DFT results

Within DFT (PBEsol), NaF3 [R-3m] is found to have an average ε∞ of 2.721, a directionally averaged long-wavelength refractive index of 1.650 and a linear birefringence (e-ray index minus o-ray index) of 0.752.

In the lab, Ba3GeO5 (tetragonal) shows a refractive index of 1.91 (at 589 nm, greatest principal value). Ba3GeO5 [P-43m] was studied in DFT (PBEsol), where its average ε∞ equals 3.750, its directionally averaged long-wavelength refractive index equals 1.937 and its linear birefringence (e-ray index minus o-ray index) equals 0.000.

Within DFT (r2SCAN), Ga2Al2PSb3 [Fmm2] (remark: doubtful) is found to have an average ε∞ of 11.61 and a directionally averaged long-wavelength refractive index of 3.408.

Experimentally, BAs (F-43m) at ambient pressure has a refractive index of 3.29 (at 657 nm, Fabry-Perot interference). cubic BAs (at 6 GPa) was studied in HLE16, where its average ε∞ equals 8.984, its directionally averaged long-wavelength refractive index equals 2.997 and its linear birefringence (e-ray index minus o-ray index) equals 0.000.

Within DFT (PBEsol), MgAg2HfTe4 [I-42m] is found to have an average ε∞ of 8.515 and a directionally averaged long-wavelength refractive index of 2.918.

AlGaO2 [Imm2] was studied in r²SCAN+D3(BJ)-ATM, where its average ε∞ equals 4.035 and its directionally averaged long-wavelength refractive index equals 2.009.

Within DFT (r2SCAN), LiSr2CuO4 [P4/mmm] (remark: doubtful) is found to have an average ε∞ of 4.553 and a directionally averaged long-wavelength refractive index of 2.134.

AgH3NBr [P21/m] was studied in r²SCAN+D3(BJ), where its average ε∞ equals 3.447 and its directionally averaged long-wavelength refractive index equals 1.857.

As measured, unstrained Al2O3 (phase not stated) has an electronic permittivity of 3.05. As measured, unstrained Al2O3 (sapphire, R-3c) has a refractive index of 1.77 (visible). theta-Al2O3 (-2% biaxial strain in the (001) plane) was studied in r²SCAN+D4, where its average ε∞ equals 2.973 and its directionally averaged long-wavelength refractive index equals 1.724.

Within DFT (PBEsol), NaAgYInI6 [R3] is found to have an average ε∞ of 5.281 and a directionally averaged long-wavelength refractive index of 2.298.

Within DFT (PBEsol), SrCoO6Br [P312] (-1% uniaxial strain along [0001]) (remark: doubtful) is found to have an average ε∞ of 8.015 and a directionally averaged long-wavelength refractive index of 2.831.

Within DFT (PBEsol), MgCd2Se3 [Cc] (remark: doubtful) is found to have an average ε∞ of 6.468 and a directionally averaged long-wavelength refractive index of 2.543.

Within r²SCAN+D3(BJ)-ATM, BaHfBi2O8 [C2/m] (remark: doubtful) is found to have an average ε∞ of 5.166 and a directionally averaged long-wavelength refractive index of 2.273.

Within DFT (PBEsol), SrAg2S2 [P-3m1] (remark: doubtful) is found to have an average ε∞ of 7.871 and a directionally averaged long-wavelength refractive index of 2.805.

Ba4N2HCl [R-3m] (on the lattice of Sr4N2HCl) was studied in r²SCAN+D3(BJ)-ATM (remark: doubtful), where its average ε∞ equals 6.094 and its directionally averaged long-wavelength refractive index equals 2.469.

CsKAuSb [P21/m] was studied in DFT (PBEsol) (remark: doubtful), where its average ε∞ equals 7.761 and its directionally averaged long-wavelength refractive index equals 2.786.